First-principles data

| crystal | symmetry | measured | theory | volume [Å³ per atom] |
|---|---|---|---|---|
| ordered HgSe<sub>0.75</sub>S<sub>0.25</sub> | No. 31 | - | r2SCAN+rVV10 | 28.1 |
| NbP<sub>2</sub> | No. 12 | - | r2SCAN meta-GGA | 16.1 |
| CoSb2O4 | P42/m | - | r2SCAN+U | 15.5 |
| CsLi2BS3 | Pnma | volume = 23.10 Å³/atom (diffraction) | r2SCAN meta-GGA | 23.1 |
| O<sub>6</sub>Rh<sub>2</sub>U | No. 136 | - | r2SCAN meta-GGA | 11.8 |
| O<sub>5</sub>Tb<sub>2</sub>Ti | No. 62 | - | r2SCAN meta-GGA | 13.6 |
| MgSe<sub>4</sub>Y<sub>2</sub> | No. 227 | - | r2SCAN+rVV10 | 27.8 |
| AgBiO3 | R-3 | volume = 14.81 Å³/atom (diffraction) | r2SCAN meta-GGA | 14.7 |
| AsCoS | No. 29 | volume = 14.49 Å³/atom (diffraction) | r2SCAN meta-GGA | 14.3 |
| BaGaHSn | No. 156 | - | r2SCAN meta-GGA | 24.3 |
| Br<sub>6</sub>OSr<sub>4</sub> | No. 186 | - | r2SCAN+rVV10 | 28.6 |
| Ir<sub>2</sub>LaO<sub>6</sub> | No. 162 | - | r2SCAN meta-GGA | 13.6 |
| BaCoOS | Cmcm | - | r2SCAN meta-GGA | 19.2 |
| BaCaF<sub>7</sub>Ga | No. 13 | - | r2SCAN meta-GGA | 13.9 |
| Nd₃FeO₆ | Cmc2₁, orthorhombic | - | r2SCAN+U | 15.0 |
| Bi<sub>2</sub>C<sub>3</sub>O<sub>9</sub> | No. 199 | - | r2SCAN meta-GGA | 14.9 |
| CsNi2F6 | Fd-3m | - | r2SCAN+U | 14.6 |
| BaMn<sub>2</sub>O<sub>14</sub>P<sub>4</sub> | No. 2 | - | r2SCAN+U | 13.4 |
| Nd₃NiAlS₇ | P6₃, hexagonal | - | r2SCAN meta-GGA | 21.8 |
| FeTi4(PO4)6 | P-1 | - | r2SCAN+U | 12.6 |
| PbS | No. 221 | PbS (Fm-3m): volume = 26.06 Å³/atom (250 K, diffraction) | r2SCAN meta-GGA | 24.1 |
| O<sub>5</sub>Ti<sub>3</sub> | No. 12 | volume = 10.93 Å³/atom (diffraction) | r2SCAN+U | 11.2 |
| IrO<sub>6</sub>SnSr | No. 163 | - | r2SCAN meta-GGA | 14.5 |
| MnN<sub>3</sub>Th<sub>2</sub> | No. 71 | - | r2SCAN meta-GGA | 14.4 |
| Ba2N2F | C2/c | - | r2SCAN meta-GGA | 19.8 |
| BaGe6N8 | Imm2 | - | r2SCAN meta-GGA | 13.8 |
| CdZnSeS | P3m1 | - | r2SCAN meta-GGA | 24.0 |
| NH<sub>4</sub>NaPO<sub>3</sub>F·H<sub>2</sub>O | No. 7 | volume = 9.63 Å³/atom (299 K, diffraction) | r2SCAN+rVV10 | 9.2 |
| O<sub>5</sub>Se<sub>2</sub>Zn | No. 60 | - | r2SCAN meta-GGA | 13.4 |
| S<sub>4</sub>Se<sub>4</sub>SiV<sub>4</sub> | No. 216 | - | r2SCAN meta-GGA | 19.7 |
| BiCuP<sub>2</sub>Se<sub>6</sub> | No. 148 | BiCuP2Se6 (P-31c): volume = 24.57 Å³/atom (293 K, diffraction) | r2SCAN+rVV10 | 25.2 |
| AlC<sub>3</sub>Y<sub>3</sub> | No. 51 | - | r2SCAN+rVV10 | 17.8 |